Calculated properties

Within PBE, GeO6SnZn2 [R3, rhombohedral] (at p = 16 GPa) is found to have an a-axis length of 5.108 Å, a c-axis lattice parameter of 13.46 Å, a volumetric mass density of 6.848 g/cm³, a ⟨dNN⟩ of 1.930 Å, a shortest O–X distance (X in the first shell) of 1.872 Å and a d_max from O to its first coordination shell of 2.210 Å. GaInTe2 [I222, orthorhombic] (-2% isotropic strain within the (010) plane) was studied in PBE, where its a-axis length equals 6.866 Å, its lattice parameter b equals 8.536 Å, its c-axis lattice parameter equals 8.320 Å, its volumetric mass density equals 5.990 g/cm³, its ⟨dNN⟩ equals 2.894 Å and its shortest Ga–X distance (X in the first shell) equals 2.690 Å. AuCdSb [F-43m, cubic] was studied in PBE, where its a-axis length equals 6.675 Å, its volumetric mass density equals 9.630 g/cm³, its ⟨dNN⟩ equals 2.890 Å, its shortest Au–X distance (X in the first shell) equals 2.890 Å and its d_max from Au to its first coordination shell equals 2.890 Å. wurtzite ZnS [P63mc] (-3% uniaxial strain along [1-100]) was studied in PBE, where its a-axis length equals 3.772 Å, its c-axis lattice parameter equals 6.338 Å, its volumetric mass density equals 4.058 g/cm³, its ⟨dNN⟩ equals 2.337 Å, its shortest Zn–X distance (X in the first shell) equals 2.337 Å and its d_max from Zn to its first coordination shell equals 2.357 Å. As measured, unstrained ZnS (hexagonal, P63mc) has a = 3.822, c = 6.259 Å. As measured, unstrained ZnS (wurtzite 2H, P63mc) has a density of 4.09 g/cm³ (X-ray density). CdO6Zn5 [Pmm2, orthorhombic] (+1.6% isotropic strain within the (001) plane) was studied in PBE, where its a-axis length equals 3.373 Å, its lattice parameter b equals 10.21 Å, its c-axis lattice parameter equals 4.579 Å, its volumetric mass density equals 5.635 g/cm³, its ⟨dNN⟩ equals 2.025 Å and its shortest Zn–X distance (X in the first shell) equals 1.997 Å. AlAs3Ga2 [Cm, monoclinic] (uniaxial [100] strain of -1.5%) was studied in PBE, where its a-axis length equals 20.82 Å, its lattice parameter b equals 4.095 Å, its c-axis lattice parameter equals 7.036 Å, its volumetric mass density equals 4.575 g/cm³, its ⟨dNN⟩ equals 2.477 Å and its shortest As–X distance (X in the first shell) equals 2.467 Å. Within r²SCAN, CMo2N3Nb2 [I4/mmm, tetragonal] (at p = 10 GPa) is found to have an a-axis length of 4.326 Å, a c-axis lattice parameter of 8.749 Å, a volumetric mass density of 8.757 g/cm³ and a ⟨dNN⟩ of 2.154 Å. Within PBE, AlGaP2 [R3m, rhombohedral] (uniaxial [1-100] strain of +1.5%) is found to have an a-axis length of 3.933 Å, a c-axis lattice parameter of 19.02 Å, a volumetric mass density of 3.131 g/cm³, a ⟨dNN⟩ of 2.385 Å, a shortest Al–X distance (X in the first shell) of 2.382 Å and a d_max from Al to its first coordination shell of 2.396 Å. Within r²SCAN, Cd4S3Se2Zn [R3m, rhombohedral] (+0.8% isotropic strain within the (0001) plane) is found to have an a-axis length of 4.184 Å, a c-axis lattice parameter of 51.08 Å, a volumetric mass density of 4.948 g/cm³, a ⟨dNN⟩ of 2.533 Å, a shortest Se–X distance (X in the first shell) of 2.446 Å and a d_max from Se to its first coordination shell of 2.641 Å. MoTa2Zn [Fm-3m, cubic] was studied in PBEsol, where its a-axis length equals 6.363 Å, its volumetric mass density equals 13.49 g/cm³ and its ⟨dNN⟩ equals 2.755 Å. Cd4SSe2Te [P3m1] (-1% biaxial strain in the (0001) plane) was studied in r²SCAN, where its a-axis length equals 4.329 Å, its c-axis lattice parameter equals 14.39 Å, its volumetric mass density equals 5.456 g/cm³, its ⟨dNN⟩ equals 2.634 Å, its shortest Te–X distance (X in the first shell) equals 2.766 Å and its d_max from Te to its first coordination shell equals 2.829 Å. AlSb [Pmmn] (+0.8% biaxial strain in the (100) plane) was studied in PBE, where its a-axis length equals 4.018 Å, its lattice parameter b equals 5.729 Å, its c-axis lattice parameter equals 4.169 Å, its volumetric mass density equals 5.146 g/cm³, its ⟨dNN⟩ equals 2.879 Å and its shortest Al–X distance (X in the first shell) equals 2.879 Å. Experimentally, unstrained AlSb (zincblende, F-43m) has a density of 4.3 g/cm³ (300 K). Within r²SCAN, InN4Sc3 [Pmm2, orthorhombic] is found to have an a-axis length of 3.727 Å, a lattice parameter b of 4.552 Å, a c-axis lattice parameter of 6.468 Å, a volumetric mass density of 4.626 g/cm³, a ⟨dNN⟩ of 2.139 Å and a shortest Sc–X distance (X in the first shell) of 2.097 Å. Within PBEsol, MgZn3O4 [P3m1] is found to have an a-axis length of 3.246 Å, a c-axis lattice parameter of 10.35 Å, a volumetric mass density of 5.001 g/cm³ and a ⟨dNN⟩ of 1.970 Å. Within PBEsol, AgFeLiTe2 [C2/m, monoclinic] (at p = 1.5 GPa) (remark: not the ground state) is found to have an a-axis length of 7.569 Å, a lattice parameter b of 7.491 Å, a c-axis lattice parameter of 5.296 Å, a volumetric mass density of 5.842 g/cm³, a ⟨dNN⟩ of 2.657 Å and a shortest Li–X distance (X in the first shell) of 2.662 Å. O8PbVY3 [Cmcm, orthorhombic] was studied in PBE+U, where its a-axis length equals 5.667 Å, its lattice parameter b equals 17.87 Å and its c-axis lattice parameter equals 7.469 Å. Within PBE+U, Gd4Si5Zn3 [P-6m2, hexagonal] is found to have an a-axis length of 4.128 Å and a c-axis lattice parameter of 16.25 Å. 2H-CuInO2 [P63/mmc, hexagonal] (+2.4% isotropic strain within the (0001) plane) was studied in PBE, where its a-axis length equals 3.440 Å, its c-axis lattice parameter equals 11.47 Å, its volumetric mass density equals 5.940 g/cm³, its ⟨dNN⟩ equals 1.940 Å, its shortest Cu–X distance (X in the first shell) equals 1.841 Å and its d_max from Cu to its first coordination shell equals 1.841 Å. Within PBE, CoGa8Pr3Sn2 [Pmmm, orthorhombic] is found to have an a-axis length of 4.334 Å, a lattice parameter b of 4.418 Å and a c-axis lattice parameter of 15.82 Å. Within PBE, La3Si2 [P4/mbm, tetragonal] (-1.5% isotropic strain within the (110) plane) is found to have an a-axis length of 7.934 Å, a c-axis lattice parameter of 4.374 Å, a volumetric mass density of 5.706 g/cm³, a ⟨dNN⟩ of 2.898 Å, a shortest Si–X distance (X in the first shell) of 2.419 Å and a d_max from Si to its first coordination shell of 2.494 Å. As measured, unstrained La3Si2 (P4/mbm) has a = 7.87, c = 4.5 Å and a density of 5.633 g/cm³ (X-ray). Within r²SCAN, Ta2Nb4AsP5 [Cm] is found to have an a-axis length of 11.96 Å, a lattice parameter b of 3.343 Å, a c-axis lattice parameter of 10.09 Å, a volumetric mass density of 8.262 g/cm³, a ⟨dNN⟩ of 2.539 Å and a lattice angle β of the conventional cell of 106.3 degrees. As4Cd3Li4Zn [P-43m, cubic] (at p = 2 GPa) was studied in PBE, where its a-axis length equals 6.169 Å, its volumetric mass density equals 5.163 g/cm³, its ⟨dNN⟩ equals 2.638 Å, its shortest Zn–X distance (X in the first shell) equals 2.568 Å, its d_max from Zn to its first coordination shell equals 2.568 Å and its ΔV/V0 equals -3.756 %. Be3CdO4 [Pm] (+3% biaxial strain in the (001) plane) was studied in PBEsol, where its a-axis length equals 4.698 Å, its lattice parameter b equals 2.903 Å, its c-axis lattice parameter equals 5.747 Å, its volumetric mass density equals 4.312 g/cm³, its ⟨dNN⟩ equals 1.675 Å and its shortest Cd–X distance (X in the first shell) equals 2.156 Å. Within PBE+D3(BJ), MoS3TeW [P3m1, trigonal] (+0.8% isotropic strain within the (0001) plane) is found to have an a-axis length of 3.259 Å, a c-axis lattice parameter of 25.02 Å, a volumetric mass density of 7.269 g/cm³, a ⟨dNN⟩ of 2.468 Å, a shortest S–X distance (X in the first shell) of 2.405 Å and a d_max from S to its first coordination shell of 2.431 Å. Cd5SSe2Te2 [R3m] (+1% uniaxial strain along [0001]) was studied in PBE, where its a-axis length equals 4.453 Å, its c-axis lattice parameter equals 55.29 Å, its volumetric mass density equals 5.286 g/cm³, its ⟨dNN⟩ equals 2.693 Å, its shortest Se–X distance (X in the first shell) equals 2.685 Å and its d_max from Se to its first coordination shell equals 2.716 Å. PdHfO3 [R-3] (+1% uniaxial strain along [0001]) was studied in PBE, where its a-axis length equals 5.475 Å, its c-axis lattice parameter equals 14.93 Å, its volumetric mass density equals 8.558 g/cm³, its ⟨dNN⟩ equals 2.085 Å, its shortest Hf–X distance (X in the first shell) equals 2.039 Å and its d_max from Hf to its first coordination shell equals 2.190 Å. Within PBE+U, CdV2P2O10 [Fdd2] is found to have an a-axis length of 11.58 Å, a lattice parameter b of 16.26 Å and a c-axis lattice parameter of 7.277 Å. When it is measured, a = 11.571, b = 15.88, c = 7.138 Å (diffraction, on the paper's own axes). AlBrEuO2 [C2/m, monoclinic] was studied in PBE+U, where its a-axis length equals 9.768 Å, its lattice parameter b equals 3.808 Å, its c-axis lattice parameter equals 10.35 Å and its lattice angle β of the conventional cell equals 102.0 degrees. CuGe2SrZn [I-4m2, tetragonal] (+1.5% isotropic strain within the (001) plane) was studied in PBEsol, where its a-axis length equals 4.279 Å, its c-axis lattice parameter equals 10.37 Å, its volumetric mass density equals 6.330 g/cm³, its ⟨dNN⟩ equals 2.671 Å, its shortest Cu–X distance (X in the first shell) equals 2.519 Å and its d_max from Cu to its first coordination shell equals 2.519 Å. Within PBEsol, GeN2OSi [P21, monoclinic] (uniaxial [010] strain of +2%) is found to have an a-axis length of 5.372 Å, a lattice parameter b of 5.101 Å, a c-axis lattice parameter of 5.395 Å, a volumetric mass density of 3.639 g/cm³, a ⟨dNN⟩ of 1.710 Å and a shortest O–X distance (X in the first shell) of 1.643 Å. Cu6SeO5 [P3m1] (at 1.5 GPa) was studied in PBE, where its a-axis length equals 3.270 Å, its volumetric mass density equals 5.719 g/cm³, its ⟨dNN⟩ equals 1.902 Å and its mean first-shell distance ⟨R⟩ for the O site equals 2.129 Å. ZrGeO4 [I41/a] was studied in PBEsol, where its a-axis length equals 4.869 Å, its c-axis lattice parameter equals 10.54 Å, its volumetric mass density equals 6.061 g/cm³, its ⟨dNN⟩ equals 1.840 Å, its shortest O–X distance (X in the first shell) equals 1.780 Å and its d_max from O to its first coordination shell equals 1.780 Å. As measured, it has a = 4.87, c = 10.57 Å (scheelite type).